{"compound": "PtGdP", "space_group": "P-6m2, hexagonal", "system": "(11-20) facet, 10.3 Å thick film", "method": "HSE", "density of states within about 0.2 eV of the Fermi level [states/eV per atom]": 0.198, "spin polarisation near the Fermi level [%]": 11.27, "largest spin moment on one atom [μB]": 7.125}
{"compound": "Nb2V3W3", "space_group": "Cmmm", "method": "HISS", "calculated band gap [eV]": 0.00}
{"compound": "Ge9Si", "space_group": "I-4, tetragonal", "system": "neutral H in an interstitial position, in the silicon-rich limit, using a cell of 40 atoms", "method": "HSE", "remark": "doubtful: it includes the strain energy of another functional's geometry", "formation energy [eV]": 1.94}
{"compound": "Sc2Pd3Al", "space_group": "P-3m1", "system": "(10-10) surface, 11.7 Å film", "method": "r²SCAN", "mean distance to the nearest neighbour [Å]": 2.659, "distance between the film's outermost nuclei [Å]": 10.47, "shortest distance between two atoms [Å]": 2.571}
{"compound": "Sn2Au3Ge2", "space_group": "C2/m, monoclinic", "system": "(110) facet, 11.3 Å thick film", "method": "r2SCAN+SOC", "density of states within about 0.2 eV of the Fermi level [states/eV per atom]": 0.344}
{"compound": "AlIn3As4", "space_group": "P3m1, trigonal", "method": "HISS", "calculated band gap [eV]": 1.15}
{"compound": "Ti2HfCr3N6", "space_group": "P3m1, trigonal", "system": "Mn substituting for Cr (site 1 of 3), 1 out of 12", "method": "PET-OMat-S (machine-learned potential)", "substitution energy [eV]": 0.47}
{"compound": "VZrHfS6", "space_group": "P312, trigonal", "method": "HISS", "remark": "doubtful: the cells may be in different spin or electronic states, so their differences needn't come from the stated change", "calculated band gap [eV]": 0.00}
{"compound": "PdCa3Ba", "system": "(10-10) surface slab, thickness t ≈ 14 Å (ordered-cell indices), Eu substitution at the outermost Ba sites", "method": "r²SCAN", "density of states within about 0.2 eV of the Fermi level [states/eV per atom]": 0.738, "spin polarisation near the Fermi level [%]": 14.39, "largest spin moment on one atom [μB]": 7.245}
{"compound": "Ti3PbO7", "space_group": "P21/m, monoclinic", "system": "Au substituting for Pb, 1 out of 4", "method": "HSE", "calculated gap between filled and empty levels [eV]": 1.612, "net spin moment of the cell [μB]": 1, "largest spin moment on one atom [μB]": 0.565}
{"compound": "Cr2Pd2C", "space_group": "R-3m", "method": "r²SCAN", "density of states within about 0.2 eV of the Fermi level [states/eV per atom]": 1.067}
{"compound": "SnSr2S3Se", "space_group": "Ama2, orthorhombic", "system": "neutral Sn-on-Sr antisite (7-fold site), 28-atom supercell, elemental reference states", "method": "PET-OMat-S (machine-learned potential)", "formation energy [eV]": 3.58}
{"compound": "L10 PtCo", "space_group": "P4/mmm, tetragonal", "system": "Ga substituting for Pt, 1 out of 16", "method": "GGA-PBEsol", "density of states within about 0.4 eV of the Fermi level [states/eV per atom]": 1.186, "spin polarisation near the Fermi level [%]": -55.81, "net spin moment of the cell [μB]": 34.06, "largest spin moment on one atom [μB]": 1.834}
{"compound": "AgCuNiSn", "space_group": "R-3m", "system": "neutral Ni vacancy, 32-atom cell, from the pure elements", "method": "SevenNet-l3i5 (machine-learned potential)", "formation energy [eV]": -0.05}
{"compound": "L12 TaRh3", "space_group": "Pm-3m", "system": "(111) surface, 13.3 Å film", "method": "GGA-PBEsol", "work function [eV]": 5.07}
{"compound": "Nb3W5", "space_group": "Im-3m", "system": "neutral W vacancy (next to 8 W), 32-atom cell, Nb-rich", "method": "TM", "remark": "doubtful: it includes the strain energy of another functional's geometry", "formation energy [eV]": 5.58}
{"compound": "MoTa7", "space_group": "P2/m, monoclinic", "system": "Nb substituting for Ta (site 2 of 4), 1 out of 28", "method": "GGA-PBEsol", "density of states within about 0.4 eV of the Fermi level [states/eV per atom]": 1.210}
{"compound": "UNa2S3", "space_group": "C2/m, monoclinic", "system": "(010) facet, 17.8 Å thick film", "method": "rVV10", "work function [eV]": 3.93}
{"compound": "Ir2K3O6", "space_group": "R-3, rhombohedral", "lab value": "a = 10.82, c = 10.542 Å (290 K, diffraction)", "method": "r²SCAN", "lattice constant a [Å]": 10.81, "lattice constant c [Å]": 10.59}
{"compound": "Ti5Ru6As", "space_group": "Immm", "system": "(001) surface, 19.3 Å film", "method": "GGA-PBEsol", "density of states within about 0.2 eV of the Fermi level [states/eV per atom]": 0.504}
{"compound": "Mg2LaPd", "space_group": "Cmcm", "system": "Al substituting for Mg, 1 in 12", "method": "optB88-vdW", "remark": "doubtful: it includes the strain energy of another functional's geometry", "substitution energy [eV]": -0.41}
{"compound": "NiO2", "space_group": "P63mc", "method": "rev-vdW-DF2", "calculated band gap [eV]": 0.99}
{"compound": "Mn3Si2", "space_group": "R-3m, rhombohedral", "method": "PET-OMat-S (machine-learned potential)", "volume [Å³ per atom]": 12.8}
{"compound": "ZnCo2Sc", "space_group": "Cmcm, orthorhombic", "method": "vdW-DF-cx", "remark": "doubtful: it includes the strain energy of another functional's geometry", "formation energy [eV per atom]": -0.27}
{"compound": "Ta4Nb5", "space_group": "P-3m1", "system": "Mn substituting for Ta (next to 8 Nb), 1 in 16", "method": "HSE", "density of states within about 0.4 eV of the Fermi level [states/eV per atom]": 1.071}
{"compound": "GaCo3Sc2", "space_group": "P63/mmc, hexagonal", "method": "r²SCAN", "remark": "doubtful: the cells may be in different spin or electronic states, so their differences needn't come from the stated change", "formation energy [eV per atom]": -0.33}
{"compound": "K2BaCuN6O12", "space_group": "Fmmm", "system": "neutral N vacancy (site 2 of 3), 44-atom cell, from the pure elements", "method": "GGA-PBEsol", "formation energy [eV]": 1.30}
{"compound": "Hf3Ag2", "space_group": "I4/mmm", "method": "r²SCAN", "density of states within about 0.4 eV of the Fermi level [states/eV per atom]": 0.833}
{"compound": "Al2Ga2Rh3", "space_group": "R-3m, rhombohedral", "method": "r2SCAN+SOC", "density of states within about 0.2 eV of the Fermi level [states/eV per atom]": 0.459}
{"compound": "Al2AgTi", "space_group": "P4mm, tetragonal", "system": "(110) facet, 8.4 Å thick film", "method": "r²SCAN", "work function [eV]": 4.10}
{"compound": "MgPbBaN6Ge6O6", "space_group": "R3, rhombohedral", "method": "HSE", "calculated band gap [eV]": 4.18}
{"compound": "AlY2MgN", "space_group": "P4/mmm, tetragonal", "system": "O substituting for N, 1 out of 8", "method": "HSE", "substitution energy [eV]": -2.36}